DFT results

When Si3C (Imm2) is calculated with GFN1-xTB (tight binding), the DOS within ~0.4 eV of EF is 0.146 states/eV per atom.
We ran LDA on a chlorine-on-carbon substitution (ClC) in W2C (ditungsten carbide) (Pbcn) (sublattice concentration 1/8) (remark: doubtful: it includes the strain energy of another functional's geometry) and found that its substitutional energy is 4.6 eV.
When InGa3Sb3As (Amm2) is calculated with HSE06, the calculated energy separation between the highest filled and lowest empty states is 0.024 eV.
When zinc-blende cadmium sulfide (110) (F-43m) (film thickness 8.4 Å) is calculated with rSCAN, the ionisation energy is 6.3 eV. In experiments on CdS (phase not stated), the ionisation energy is 6.7 eV (single crystal, (110) face, 1x1 surface).
When CoNiSi4 (11-20) (R-3m) (film thickness 3.7 Å) is calculated with LDA, the DOS within ~0.2 eV of EF is 0.492 states/eV per atom.
When 3R-niobium disulfide is calculated with MACE-MPA-0 (machine-learned potential) (remark: doubtful: it includes the strain energy of another functional's geometry), the enthalpy of formation is -1.0 eV per atom. Experimentally, NbS2 (phase not stated) has a formation enthalpy of -356 kJ/mol (298.15 K).
We ran PET-OMat-S (machine-learned potential) on a neutral Au vacancy in CoAuSi2 (Pmn21) (32-atom cell, from the pure elements) and found that its energy of formation is 0.1 eV.
We ran r²SCAN on ordered Cd0.5Hg0.5Te (Cm) and found that its a is 15.39 Å, its lattice constant b is 4.647 Å and its unit-cell parameter c is 13.12 Å.
When WAlN2 (P3m1) is calculated with GGA-PBE, the a is 2.997 Å, the unit-cell parameter c is 5.804 Å, the ρ_calc is 8.783 g/cm³, the average nearest-neighbor distance is 1.908 Å and the shortest interatomic distance d_min is 1.853 Å.
We ran GGA-PBE on ordered Si0.875Ge0.125 (R3) and found that its enthalpy of formation is 0.2 eV per atom.
We ran GGA-PBEsol on a neutral vacancy on the lead sublattice (VPb) (next to 4 Ge) in GePb2 (I-4m2) (30-site supercell, μ_Pb at the Pb-rich limit) (remark: doubtful: it includes the strain energy of another functional's geometry) and found that its energy of formation is 1.6 eV.
We ran LDA on a cadmium-on-indium substitution (CdIn) (site 3 of 3) in ScIn3O6 (R3) (sublattice concentration 1/12) and found that its net spin magnetic moment per cell is 0.999 μ_B and its maximum local spin moment is 0.101 μ_B.
We ran PW91 on TiNbSi4 (P21/m) and found that its DOS within ~0.4 eV of EF is 0.400 states/eV per atom.
When the (10-10) surface of Pd2Si (P-62m) (22.4 Å film) is calculated with GGA-PBEsol, the surface formation energy is 1.7 J/m2.
When ordered Hf0.5Ti0.5Si (100) (Pmn21) (film thickness 3.7 Å) is calculated with RPBE, the vacuum work function is 3.8 eV.
When an isolated sheet of ordered Mg0.5Zn0.5Cl2 (C2/m) (N = 2 layers) is calculated with LDA, the ionisation energy is 8.1 eV.
We ran GGA-PBE on CdSb4 (P21/c) and found that its a is 6.223 Å, its lattice constant b is 6.028 Å, its unit-cell parameter c is 9.052 Å, its ρ_calc is 5.864 g/cm³, its average nearest-neighbor distance is 2.877 Å and its β (conventional cell) is 90.60 °.
When an isolated sheet of Hf2ZrSe3Te3 (Cm) (N = 2 layers) is calculated with PBE+D3(BJ), the cleavage energy is 0.5 J/m2.
We ran LDA on an isolated sheet of 3R-tungsten disulfide (N = 2 layers) and found that its calculated band gap is 1.3 eV. Experiment gives WS2 (R3m) an optical gap of 2.0 eV (nanostructure, 1 layer, 295 K, photoluminescence).
When the (100) face of IrO2 (iridium oxide) (P42/mnm) (film thickness 11.4 Å) is calculated with MACE-MPA-0 (machine-learned potential), the surface formation energy is 1.8 J/m2.
When BaAl4 (I4/mmm) is calculated with GGA-PBE, the mean atomic volume is 24 A^3/atom.
When CrTaO4 (Cmmm) is calculated with GGA-PBEsol, the DOS within ~0.2 eV of EF is 0.125 states/eV per atom, the electron spin polarization in an energy window around EF is 96.60 % and the maximum local spin moment is 2.740 μ_B.
When Cd2STe (P3m1) is calculated with Stillinger-Weber (force field), the G_Hill is 26.17 GPa, the E_Hill is 66.60 GPa, the stiffness matrix element C11 is 81.09 GPa, the stiffness matrix element C12 is 31.33 GPa, the stiffness matrix element C13 is 29.95 GPa and the stiffness matrix element C33 is 94.60 GPa.
We ran PBE+D3(BJ) on PtAsBr (P3m1) and found that its enthalpy of formation is -0.3 eV per atom.
We ran GGA-PBE on the (110) face of CaB6 (calcium hexaboride) (Pm-3m) (film thickness 8.8 Å) and found that its vacuum work function is 5.1 eV. Measurements on CaB6 (Pm-3m) find a work function of 2.86 eV (thermionic emission).
When an antimony-on-lead substitution (SbPb) in a sheet of PbSn3O4 (sublattice concentration 1/4) is calculated with GGA-PBEsol (remark: doubtful), the vacuum work function is 2.4 eV.
When a sheet of SnGeS2 (Pmc21) (2 layers) is calculated with rVV10, the cleavage energy is 0.6 J/m2.
When neutral tellurium on the platinum site (TePt) (next to 1 S, 3 Se and 2 Te) in ordered PtS0.5SeTe0.5 (Cm) (36 atoms per supercell) is calculated with GGA-PBEsol, the mean outward displacement of first-shell atoms from the defect site is 0.206 Å and the largest displacement magnitude among host-lattice atoms is 0.345 Å.
When PdNi2 (100) (Immm) (film thickness 6.6 Å) is calculated with BLYP, the calculated band gap is 0.0 eV.
We ran GGA-PBE on InScS3 (10-10) (P63/mmc) (film thickness 14.4 Å) and found that its surface formation energy is 0.4 J/m2.
When SnGe2S4O2 (P1) is calculated with GGA-PBEsol, the calculated band gap is 1.5 eV.
When an isolated sheet of NiPS3 (nickel phosphorus trisulfide) (C2/m) (thickness 1 layer) is calculated with PBE+D3(BJ) (remark: not the ground state), the vacuum work function is 5.2 eV.